PBE+rVV10L gives the (001) orthorhombic Co2P surface (thickness t = 13.1 Å) a WF of 4.94 eV.
DFT (PBE) gives the (100) surface of PtNiGe2 (Pmn21) (3.6 Å film) a WF of 4.92 eV.
WC predicts that the (001) W2Mo surface (I4/mmm, No. 139) (thickness t = 4.7 Å) has a WF of 4.21 eV.
rVV10 predicts that a sheet of ScGe2SbS5 (P3m1) (2 layers) (remark: doubtful) has a WF of 4.51 eV.
DFT (PBEsol) predicts that the (11-20) ScVNO surface (R3m, No. 160) (thickness t = 6.0 Å) (remark: doubtful) has a WF of 2.71 eV.
LAK predicts that the (001) ε-FeSi surface (thickness t = 6.6 Å) (remark: doubtful) has a WF of 4.58 eV.
WC gives an isolated sheet of 2H-TaS2 (P63/mmc, No. 194) (4 monolayers) a WF of 6.01 eV. In experiments on TaS2 (P63/mmc), the work function is 5.6 eV.
optB88-vdW gives an isolated sheet of HfSnS2Se2 (Pm, No. 6) (1-layer) a WF of 6.22 eV.
PW91 gives a (11-20) surface slab of MgAl2 (~7 Å thick ({110} of the parent cubic lattice)) a WF of 3.62 eV.
optB88-vdW predicts that a (101) film of BaCu2As2 (about 8 Å thick (on the ordered crystal's own axes), with Bi for the outermost As) has a WF of 4.58 eV.
DFT (r2SCAN) predicts that the (10-10) CoNi2Al3 surface (P-3m1, No. 164) (thickness t = 3.5 Å) has a WF of 4.23 eV.
DFT (PBE) gives a (110) surface slab of Nb (about 9 Å thick, with titanium in place of the outermost niobium) a WF of 3.95 eV.
DFT (PBEsol) predicts that the (110) surface of MnTe (Fm-3m) (9.9 Å film) (remark: not the ground state) has a WF of 4.03 eV. In the lab, MnTe (P63mc) shows a work function of 4.2 eV (film, UPS).
HSEsol gives an isolated sheet of Ti2WSe3Te3 (remark: doubtful: this k-mesh is coarse for a metal) a WF of 4.97 eV.
DFT (PBEsol) predicts that the (0001) 2H-Ag surface (thickness t = 7.2 Å) has a WF of 4.73 eV. Experiment gives Ag (Fm-3m) a work function of 4.5 eV (value at 0 K).
rev-vdW-DF2 gives the (001) surface of FeB-type TiSi (Pnma) (9.9 Å film) a WF of 4.31 eV.